Computed values

ScCuOS in R-3m, (11-20)-oriented surface, 7.2 Å thick; r2SCAN meta-GGA; calculated minimum direct energy gap: 1.308 eV
Rb2N3I in P4/mbm; HSE06 hybrid DFT; calculated minimum direct energy gap: 5.182 eV
Ga2AlPAs2 in Imm2, (010)-oriented surface, 5.9 Å thick; HSE06@PBE; calculated minimum direct energy gap: 1.329 eV
Rb2CaCl2I2 in I4/mmm, (100)-oriented surface, 8.0 Å thick; HSE06 hybrid DFT; calculated minimum direct energy gap: 4.399 eV
cubic lithium iodide; r²SCAN+rVV10; calculated minimum direct energy gap: 5.165 eV; vs measured: band gap 6.1 eV (rock salt, mostly low-temperature values)
BaZnO2 in Pna21; PBEsol+D3(BJ); calculated minimum direct energy gap: 2.383 eV
CdSn4Se5 in I4/m, (110)-oriented surface, 13.2 Å thick; r2SCAN meta-GGA; calculated minimum direct energy gap: 0.882 eV
BaMgBiH in P4/nmm, (100)-oriented surface, 7.1 Å thick; HISS; calculated minimum direct energy gap: 1.428 eV
Pb2Sn2HgS5 in Cm, (010)-oriented surface, 8.3 Å thick; HSE06 hybrid DFT; calculated minimum direct energy gap: 1.990 eV
Ra2GeO4 in I4/mmm, (001) surface, 20.0 Å film; HSE06 hybrid DFT; calculated minimum direct energy gap: 3.067 eV
ZnAlNO in Pca21, (100) surface, 11.0 Å film; HSE06 hybrid DFT; calculated minimum direct energy gap: 3.086 eV
barium magnesium fluoride (BaMgF4) in Cmc21, (010)-oriented surface, 7.3 Å thick; HSE12; calculated minimum direct energy gap: 9.135 eV; vs measured: bulk BaMgF4 (Cmc21): optical gap 9.5 eV (absorption onset from transmission and excitation spectra)
Na5InO4 in Pmmn, (001)-oriented surface, 10.9 Å thick; HSE06 hybrid DFT; calculated minimum direct energy gap: 2.607 eV
SrZn2F6 in P-31m, (11-20)-oriented surface, 10.6 Å thick; HSE06 hybrid DFT; calculated minimum direct energy gap: 6.704 eV
SrBe2N2 in I4/mcm, (100) surface, 8.4 Å film; DFT (PBEsol); calculated minimum direct energy gap: 1.614 eV
SnS2 in R-3m, sheet, 1 layer; rVV10; calculated minimum direct energy gap: 1.666 eV; vs measured: bulk SnS2 (P-3m1): smallest direct gap 2.88 eV (optical measurement)